Simulation summary

Sr2SnS3Se in Ama2, neutral antisite Sn on the Sr sublattice (7-fold site), 28-atom cell, from the pure elements; HSE; E_form 4.06 eV
intermetallic CaY2Cu6(10-10) surface in P6/mmm, 12.5 Å film; r2SCAN+SOC (remark: doubtful: it includes the strain energy of another functional's geometry); surface energy per unit area 1.40 J/m²
Ba3YSb2O9 in P-3m1, neutral Ba vacancy (site 1 of 2), 30-atom cell, from the pure elements; MACE-MPA-0 (machine-learned potential); E_form 5.17 eV
Ba2Ta2O7 in C2/m; r²SCAN (remark: doubtful); hole effective mass (harmonic mean over directions) 2.576 m_e
LaYAsSb in R3m, neutral antisite La on the Y sublattice, 28-atom cell, from the pure elements; HSE (remark: doubtful: it includes the strain energy of another functional's geometry); E_form -0.06 eV
scandium bismuth antimonide Sc8BiSb5 in I-4, Sn at the Sb position (site 1 of 2), 1 in 10; GGA-PBEsol; substitution energy 0.54 eV
Chinese purple in I4/mmm; r2SCAN+D4; largest single-site spin moment (m_max) 0.680 μB
Sr3Sc2Cu2O5Se2 in I4/mmm, neutral O vacancy (4-fold site), 28-atom cell; vdW-DF; calculated largest spacing between adjacent energy levels near the Fermi level 0.597 eV; calculated gap between the highest occupied and lowest unoccupied levels 0.597 eV [measured: undoped Sr3Sc2Cu2O5Se2 (I4/mmm): band gap = 2.9 eV]
Hg3ZrSe2Br6 in P21/c; HSE; calculated energy gap 3.09 eV
MgRh4ZnGa2 in P4/mmm, neutral Rh-on-Zn antisite, 32-atom cell; HSE; N(E) within ~0.4 eV of E_F 0.265 states/eV per atom
beta-tellurium(I) iodide, nanosheet, 1 layer; DFT-LDA; conduction band minimum below the vacuum level 4.89 eV
intermetallic Hf6Zn7 in R-3m; GGA-PBEsol; C33 198.2 GPa; C44 56.82 GPa; Voigt-Reuss-Hill Poisson ratio ν_VRH 0.286; longitudinal sound speed in the polycrystalline material 4.156 km/s; polycrystalline transverse sound velocity 2.274 km/s; Debye temperature from elastic constants 294.8 K
scandium gallium oxide Sc4Ga2O in I4/mmm, (100) face, 6.3 Å film; DFT-LDA (remark: doubtful: it includes the strain energy of another functional's geometry); surface energy per unit area 1.52 J/m²
barium nickel germanide BaNi3Ge2 in P6_3/mmc, In at the Ge position, 1 in 12; GGA-PBEsol; N(E) within ~0.4 eV of E_F 0.662 states/eV per atom
ZrPbO4 in I41md, (110) surface, 4.9 Å film; r2SCAN+rVV10 (remark: doubtful: it includes the strain energy of another functional's geometry); surface energy per unit area 1.39 J/m²
intermetallic NiAu2 in I4/mmm, Pd at the Au position, 1 in 18; r2SCAN+rVV10 (remark: doubtful); N(E) within ~0.4 eV of E_F 0.816 states/eV per atom; spin polarisation of the electronic states near the Fermi level -21.89 %; net magnetic moment of the simulation cell (spin only) 2.836 μB; largest single-site spin moment (m_max) 0.814 μB
SrCo2PAs in I4mm; HSE; calculated energy gap 0.00 eV
CaMg2Cu4 in I4/mmm, neutral Ca-on-Mg antisite, 28-atom cell, from the pure elements; AM05 (remark: doubtful: it includes the strain energy of another functional's geometry); E_form 0.81 eV
intermetallic Sc2Cu2Sn in P4/mbm; r²SCAN; cell parameter a 7.130 angstrom; c 3.506 angstrom; ρ 6.255 g/cm3; mean nearest-neighbour (NN) spacing 2.651 angstrom; closest atom–atom distance 2.485 angstrom
intermetallic Ru2PtNiAl4(110) surface in P4mm, 4.3 Å film; HSE; N(E) within ~0.2 eV of E_F 0.429 states/eV per atom
Ba2MnZn2As2O2 in I4/mmm, neutral As vacancy, 36-atom cell; v2-sregTM (remark: doubtful); spin polarisation of the electronic states near the Fermi level -7.71 %
rhodium palladium germanide RhPd3Ge4 in Pm, neutral Rh vacancy, 32-atom cell, from the pure elements; PET-MAD-S 1.6 (machine-learned potential); E_form 2.04 eV
In2V2O7 in C2/m; HSE; largest single-site spin moment (m_max) 0.882 μB
intermetallic Y2AuZn in P4/mmm, neutral antisite Y on the Zn sublattice, 32-atom cell, from the pure elements; HSE (remark: doubtful: it includes the strain energy of another functional's geometry); E_form 2.41 eV
calcium indium arsenide CaInAs in P4/nmm, (100) face, 12.5 Å film; r2SCAN+SOC; N(E) within ~0.2 eV of E_F 0.288 states/eV per atom
Ca4InSb in P4/mmm, neutral Sb-on-Ca antisite, 24-atom cell, from the pure elements; SevenNet-0 (machine-learned potential); E_form 0.08 eV
barium nickel germanide BaNiGe2 in P2_1/m; PBEsol+DMFT; calculated energy gap 0.00 eV
NiI3 in R-3, sheet, 2 layers; r2SCAN+D3(BJ); workfunction 5.89 eV
Sr3Ag2In9 in C2/m, neutral In interstitial, 28-atom cell; r²SCAN; largest displacement magnitude among host-lattice atoms 2.563 angstrom
Zn3S2Te(11-20) surface in P3m1, 7.9 Å film; HISS; calculated minimum direct band gap 3.166 eV
CaYPd6 in P4/mmm, neutral Pd vacancy (next to 2 Ca, 8 Pd and 2 Y), 32-atom cell; HSE; N(E) within ~0.4 eV of E_F 0.328 states/eV per atom
hafnium platinum nickel silicide Hf2PtNiSi2 in R3m; GGA-PBEsol; calculated minimum direct band gap 1.275 eV